Computed values

crystal; symmetry; case; method; remark; calculated band-gap energy [eV]; experimental value
tetragonal ordered Sc0.5In0.5N(110) surface; #123; 4.5 Å thick; PBEsol; doubtful: the gap is so narrow that the bands may be crossed or inverted; 0.07; -
tetragonal ordered InAs0.5Sb0.5; #115; -; B3LYP; -; 0.00; InAs0.5Sb0.5 (alloy, zinc blende, F-43m): band gap 0.11 eV (film, 5 K, magneto-infrared transmission)
CoCu; P-6m2; (11-20) surface, 5.0 Å film; optB86b-vdW; -; 0.00; -
cotunnite-type barium dihydride(100) surface; -; 9.9 Å thick; HSE06@PBE; -; 3.79; -
monoclinic SnPbGe2Si2; #8; -; LDA; -; 0.00; -
TiGe3O8; P3m1; -; PBEsol; -; 3.21; -
orthorhombic Sb2S3 (antimony(III) sulfide); #62; two-dimensional structure, 2-layer slab; HSE06@PBE; -; 1.78; bulk Sb2S3 (orthorhombic, Pnma): band gap 1.7 eV (300 K)
Sc6Al3InN10; Amm2; -; revPBE; -; 0.42; -